Calculated properties

ordered Si₀.₅Ge₀.₁₂₅Sn₀.₃₇₅ in P2, biaxially strained by -3% in the (001) plane
functional: GFN1-xTB (tight binding)
atomic volume: 24 Å³/atom

TiSiC₂ in R3m, biaxially strained by -2% in the (0001) plane
functional: optB88-vdW
atomic volume: 12 Å³/atom

ordered WS₁.₅Se₀.₅ in P6̄m2, P6̄m2 configuration, 15% heteroatomic pairs
functional: PBE+D3(BJ)
atomic volume: 18 Å³/atom

Cd₃S₂Te in P3m1
functional: LDA
atomic volume: 27 Å³/atom

IrPb in Pm-3m
functional: PET-OMAD-S (machine-learned potential)
atomic volume: 19 Å³/atom
measured: IrPb (P63/mmc): volume = 19.21 Å³/atom (diffraction)

Mn2Ni4CdSi in R-3m
functional: GGA-PBEsol
atomic volume: 12 Å³/atom

GeSb₂Se₂Te₂ in Imm2, 2 GPa
functional: GGA-PBE
atomic volume: 29 Å³/atom

La2PtAgGe2 in P-6m2
functional: PET-OMAD-S (machine-learned potential)
atomic volume: 22 Å³/atom

β-Si₃N₄, initial structure: P63/m
functional: PBE+D3
atomic volume: 11 Å³/atom
measured: volume = 10.40 Å³/atom (295 K, diffraction)

ordered W₀.₅Mo₀.₅Te₂ in P6̄m2, biaxially strained by -1.5% in the (0001) plane
functional: rev-vdW-DF2
atomic volume: 25 Å³/atom

GdIr₃B₄ in P6₃/m
functional: PBE+U
atomic volume: 12 Å³/atom

ordered Zr₀.₅Ti₀.₅N in P4/mmm
functional: r²SCAN
atomic volume: 11 Å³/atom

NiSbTe₄ in P2/m, biaxially strained by -0.8% in the (010) plane
functional: PBE+D3(BJ)
atomic volume: 26 Å³/atom

α-MoSi2 in I4/mmm
functional: GGA-PBEsol
atomic volume: 13 Å³/atom
measured: volume = 13.42 Å³/atom (diffraction)

Ir2PtNiSi4 in Pm, +1.5% uniaxial strain along [001]
functional: GGA-PBE
atomic volume: 14 Å³/atom

Pd in Fm3̄m
functional: GGA-PBEsol
atomic volume: 15 Å³/atom
measured: volume = 14.71 Å³/atom (diffraction)